Calculated properties

formula & symmetry & case & method & calculated smallest direct gap [eV] & measured \\
\hline
alpha-V$_{2}$O$_{5}$(1 0 0) surface & - & 5.3 Å film & HSE06 & 4.397 & bulk V2O5 (Pmmn): smallest direct gap 2.3 eV (powder, diffuse reflectance) \\
ordered CaS$_{0.8}$Se$_{0.2}$(0 1 0) surface & C2/m, no. 12 & 6.0 Å film & HSE12s & 2.248 & - \\
Y$_{2}$MgTe$_{4}$(0 0 1) surface & C2/m, no. 12 & 13.1 Å film & r²SCAN & 0.380 & - \\
In4PSb3 & R3m & (11-20) surface, 11.2 Å film & SG4 & 0.590 & - \\
Bi$_{2}$CsF$_{7}$ & - & slab cut parallel to the (100) plane, about 7 Å thick (on the ordered crystal's own axes), with Br for the outermost F & HSEsol & 4.393 & - \\
ordered Hg$_{0.2}$Zn$_{0.8}$S$_{0.4}$Te$_{0.6}$(0 1 0) surface & Cm, no. 8 & 8.3 Å film & HISS+SOC & 2.692 & - \\
Na$_{3}$Sr$_{3}$Sb$_{2}$Bi(10$\bar{1}$0) surface & P$\bar{6}$2m, no. 189 & 7.1 Å film & HSE06 & 0.662 & - \\
stannite-type InZn$_{2}$CuS$_{4}$(1 0 0) surface & - & 10.8 Å film & GGA-PBEsol & 1.403 & - \\
Bi$_{2}$Te$_{3}$ & R3m, no. 160 & - & r2SCAN+D3(BJ) & 0.591 & Bi2Te3 (R-3m): smallest direct gap 0.18 eV \\
PtSnO$_{4}$(1 1 0) surface & I4$_{1}$md, no. 109 & 4.6 Å film & r2SCAN+rVV10 & 0.901 & - \\
Ba4N2HBr & R-3m & (11-20) surface, 4.0 Å film & GGA-PBEsol & 1.145 & - \\
ZrCaO$_{3}$(0 1 0) surface & Cmcm, no. 63 & 20.7 Å film & HISS & 3.216 & - \\